high quartz (silicon dioxide) / PET-OMat-S (machine-learned potential) / V/N: 14.0 A^3/atom; vs measured: volume = 13.23 Å³/atom (diffraction)
Au₃Cu₃Sn₂ (R3̄m) / LAK / average DOS within approximately ±0.2 eV of the Fermi level: 0.255 states/eV per atom
InSbSeTe2, sheet, +1.5% biaxial strain in its plane / HSE06@PBE / calculated min. direct gap: 1.387 eV
LaAlH6 (R-3m), +0.5% biaxial strain in the (0001) plane / GW (G0W0 from PBE) / calculated min. direct gap: 4.623 eV
Ag₆InBi (Pmm2) / PET-MAD-S 1.6 (machine-learned potential) (remark: without LO-TO splitting) / ω_max(Γ): 142 cm-1
ordered InSe₀.₅S₀.₅ (P6̄m2) / PBE+D3 / compression modulus: 30 GPa
NbS2 (P-3m1) / rev-vdW-DF2 / compression modulus: 49 GPa; vs measured: NbS2 (phase not stated): bulk modulus = 57 GPa
CsK₂ScV₂O₈ (P3̄m1) / GGA-PBE / V/N: 16.7 A^3/atom
Ba₂ScNbO₆ (Pmm2), +2.4% (010) biaxial strain / LDA (VWN) / calculated band gap: 1.46 eV
ordered Cd₀.₅Zn₀.₅S (P3m1) / GGA-PBEsol / ρ: 4.580 g cm⁻³ / mean nearest-neighbour distance: 2.373 Å / lattice parameter a: 3.937 Å / lattice parameter c: 6.532 Å / shortest Cd nearest-neighbor distance: 2.485 Å
PtNiSi2 (Pmn21), +1.5% uniaxial strain along [010] / PW91 / average DOS within approximately ±0.2 eV of the Fermi level: 0.275 states/eV per atom
AlCdInO₄ (R3m) / r²SCAN / enthalpy of formation: -2.12 eV atom⁻¹
chalcopyrite zinc tin diarsenide (I4̄2d) / revPBE / V/N: 27.8 A^3/atom; vs measured: volume = 25.04 Å³/atom (diffraction)
wolframite-type scandium orthotantalate, -1.5% (001) biaxial strain / BLYP / V/N: 12.0 A^3/atom
ZnSiN2 (R-3m) / PET-OMat-S (machine-learned potential) / Hill-averaged shear modulus G_H: 78.02 GPa / E_VRH: 209.4 GPa / second-order elastic constant C11: 484.2 GPa / second-order elastic constant C12: 140.0 GPa / second-order elastic constant C13: 97.87 GPa / second-order elastic constant C33: 371.0 GPa
wurtzite indium(III) phosphide (P6₃mc), under uniaxial strain of +3.6% in the [0001] direction, other dimensions fixed / GGA-PBEsol / ΔE vs. the undeformed cell: 12.80 meV/atom / uniaxial stress (+ tensile, − compressive): 4.373 GPa
BN (boron nitride) (Fmm2) / rVV10 / lowest optical-branch frequency at the BZ center (negative for an imaginary mode): 750.0 cm-1
ordered Mg₀.₅Zn₀.₅O (P4̄m2) / GGA-PBE (remark: without LO-TO splitting) / ω_max(Γ): 516 cm-1
TaAs (tantalum monoarsenide) (I4₁md) / GGA-PBEsol / second-order elastic constant C44: 88.75 GPa / polycrystalline Poisson's ratio ν (Hill average): 0.285 / v_L (polycrystal): 5.066 km/s / S-wave velocity of the polycrystalline material: 2.777 km/s / Θ_D (elastic): 357.9 K
CrTiCN (P4/mmm) / LAK (remark: doubtful: it includes the strain energy of another functional's geometry) / enthalpy of formation: -0.77 eV atom⁻¹
Na₂WO₄ (disodium tungstate) (Fd3̄m), 20 GPa / GGA-PBE / lattice parameter a: 8.605 Å / ρ: 6.125 g cm⁻³ / mean nearest-neighbour distance: 1.900 Å / shortest Na nearest-neighbour distance: 2.200 Å / longest Na–neighbour distance in the first coordination sphere: 2.200 Å / ΔV/V_0: -19.48 %; vs measured: Na2WO4 (Fd-3m) at ambient pressure: a = 9.13 Å (298 K, diffraction)
ordered In₀.₇₅Al₀.₂₅N (Pm) / GFN1-xTB (tight binding) / Hill-averaged shear modulus G_H: 31.99 GPa / E_VRH: 84.71 GPa / polycrystalline Poisson's ratio ν (Hill average): 0.324 / Vickers hardness H_V from an empirical formula: 4.830 GPa / v_L (polycrystal): 4.717 km/s / S-wave velocity of the polycrystalline material: 2.405 km/s
HfTaC₂ (P4/mmm), 15 GPa / GGA-PBE / ΔV/V_0: -4.708 %
NaLaHf₂O₆ (P4/mmm) / SevenNet-0 (machine-learned potential) (remark: without LO-TO splitting) / ω_max(Γ): 764 cm-1
MoW₂N₃ (P6̄2c) / PET-MAD-S 1.6 (machine-learned potential) / compression modulus: 326 GPa
ordered W₀.₅Mo₀.₅Se₂ (P6̄m2) / PBE+D3(BJ) (remark: without LO-TO splitting) / ω_max(Γ): 349 cm-1
ordered Sc₀.₆Ga₀.₄N (I4/mmm) / PET-OMAD-S (machine-learned potential) / enthalpy of formation: -1.27 eV atom⁻¹
Zn8S7Se (P3m1) / LDA / orientationally averaged effective hole mass (harmonic average): 0.407 m_e
ordered ZnS₀.₆Se₀.₄ (R3m), uniaxial strain ε = +1.2% along [11̄00] / LDA / lattice parameter a: 3.855 Å / lattice parameter c: 46.89 Å / ρ: 4.837 g cm⁻³ / mean nearest-neighbour distance: 2.329 Å / shortest Se nearest-neighbour distance: 2.382 Å / longest Se–neighbour distance in the first coordination sphere: 2.416 Å
Ruddlesden-Popper distrontium titanate (I4/mmm), 10 GPa / GGA-PBEsol / lattice parameter a: 3.795 Å / lattice parameter c: 12.27 Å / ρ: 5.396 g cm⁻³ / mean nearest-neighbour distance: 2.055 Å / shortest O nearest-neighbour distance: 1.898 Å / longest O–neighbour distance in the first coordination sphere: 1.966 Å; vs measured: Sr2TiO4 (I4/mmm) at ambient pressure: density = 4.7 g/cm³; Sr2TiO4 (K2NiF4 type, I4/mmm) at ambient pressure: a = 3.88, c = 12.6 Å (X-ray diffraction)
CuAs2O4 (P42/mbc) / r²SCAN / net magnetic moment μ: 0.14 μB per atom; vs measured: net moment = 0.15 μB/atom (at 1.85 K, by SQUID magnetometry, on randomly oriented crystals)
ReMoS₂Se₂ (P3m1) / PBE+D3(BJ) / ρ: 7.686 g cm⁻³ / mean nearest-neighbour distance: 2.438 Å / lattice parameter a: 3.186 Å / lattice parameter c: 12.39 Å / ⟨d⟩ from the Re site to its 6 NNs: 2.471 Å